DFT results

| crystal | space group | functional | remark | result | measured |
|---|---|---|---|---|---|
| AlSi2O5F | P-1, #2 | HSE06 hybrid DFT | - | calculated minimum direct band gap 8.28 eV | - |
| PbSi2O5 | Pnma, #62 | r2SCAN meta-GGA | - | calculated minimum direct band gap 4.46 eV; bandgap calculated with spin–orbit coupling (SOC) 3.88 eV | - |
| Zn4Sb2Te3 | P-4m2, #115 | HSE06 hybrid DFT | - | calculated minimum direct band gap 1.54 eV; bandgap calculated with spin–orbit coupling (SOC) 1.51 eV | - |
| Mg2ZnO3 | P4/mmm | HSE06 hybrid DFT | - | calculated minimum direct band gap 5.08 eV | - |
| PbO | Im-3 | HSE06 hybrid DFT | - | calculated minimum direct band gap 3.55 eV; ρ_calc 6.50 g/cm^3; ΔE vs. competing phases 58 meV atom⁻¹ | PbO (P4/nmm): smallest direct gap 2.84 eV (300 K, optical absorption); PbO (phase not stated): density 9.53 g/cm³ |
| Bi3ScS6 | P21/c | HSE06 hybrid DFT | - | calculated minimum direct band gap 2.55 eV; bandgap calculated with spin–orbit coupling (SOC) 1.65 eV | - |
| BeZnAl2As2Te2 | P-42_1m, #113 | HSE06 hybrid DFT | - | calculated minimum direct band gap 2.39 eV; bandgap calculated with spin–orbit coupling (SOC) 2.19 eV | - |
| Mg4GeS2 | Fd-3m | HSE06 hybrid DFT | - | calculated minimum direct band gap 1.63 eV; bandgap calculated with spin–orbit coupling (SOC) 1.58 eV | - |
| Na7O3(OH) | R3m | HSE06 hybrid DFT | - | calculated minimum direct band gap 3.14 eV | - |
| Nd4TeSe5 | P2_1/m, #11 | HSE06 hybrid DFT | 4f levels left out | calculated minimum direct band gap 0.78 eV | - |
| Cs12Ag5BiCuV5Te24 | P1 | HSE06 hybrid DFT | - | calculated minimum direct band gap 1.48 eV; bandgap calculated with spin–orbit coupling (SOC) 1.23 eV | - |
| Cu3TaPdTe4 | P-43m, #215 | HSE06 hybrid DFT | - | calculated minimum direct band gap 1.80 eV | - |